{"compound": "LiNbO3-type magnesium metasilicate", "measured": "MgSiO3 (Pbca): volume = 10.39 Å³/atom (diffraction)", "method": "LDA", "average volume per atom [Å³/atom]": 8}
{"compound": "tetragonal potassium telluride", "space_group": "P4/nmm", "measured": "K2Te (Fm-3m): volume = 45.15 Å³/atom (diffraction)", "method": "HSE06", "average volume per atom [Å³/atom]": 42}
{"compound": "monoclinic Zn₃MgS₂Te₂", "space_group": "C2", "system": "+0.8% uniaxial strain along [100]", "method": "r²SCAN", "average volume per atom [Å³/atom]": 25}
{"compound": "cubic GaLa₃C", "space_group": "Pm3̄m", "method": "PBEsol+U", "average volume per atom [Å³/atom]": 27}
{"compound": "tetragonal Rh₄TiZn₃", "space_group": "P4/mmm", "method": "PET-OMAD-S (machine-learned potential)", "average volume per atom [Å³/atom]": 13}
{"compound": "tetragonal TaScSr₂O₆", "space_group": "I4/m", "method": "MACE-MPA-0 (machine-learned potential)", "average volume per atom [Å³/atom]": 14}
{"compound": "rhombohedral Mo₂Si₃C₅", "space_group": "R3m", "system": "-1% biaxial strain in the (0001) plane", "method": "PBEsol", "average volume per atom [Å³/atom]": 11}
{"compound": "tetragonal HgBeGeSe₄", "space_group": "I4̄", "method": "HSE06", "average volume per atom [Å³/atom]": 24}
{"compound": "tetragonal Au₂Zr", "space_group": "I4/mmm", "method": "OFR2", "average volume per atom [Å³/atom]": 18}
{"compound": "Mg4Zn2S4TeSe", "space_group": "Cm", "method": "PBEsol", "average volume per atom [Å³/atom]": 23}
{"compound": "orthorhombic CuAu", "space_group": "Pmmn", "measured": "CuAu (P4/mmm): volume = 14.39 Å³/atom (diffraction)", "method": "LAK", "average volume per atom [Å³/atom]": 16}
{"compound": "orthorhombic Ca₈N₂Bi₂TeSe", "space_group": "Amm2", "method": "BEEF-vdW", "average volume per atom [Å³/atom]": 27}
{"compound": "hexagonal Mg₅Ag", "space_group": "P6̄2m", "method": "MACE-MPA-0 (machine-learned potential)", "average volume per atom [Å³/atom]": 21}
{"compound": "monoclinic Y₆C₂NO₃", "space_group": "C2/m", "method": "r²SCAN", "average volume per atom [Å³/atom]": 15}
{"compound": "orthorhombic MgRb₂I₃Cl", "space_group": "Immm", "method": "r²SCAN+D3(BJ)", "average volume per atom [Å³/atom]": 38}
{"compound": "MnP-type platinum silicide", "measured": "volume = 14.95 Å³/atom (diffraction)", "method": "LDA", "average volume per atom [Å³/atom]": 15}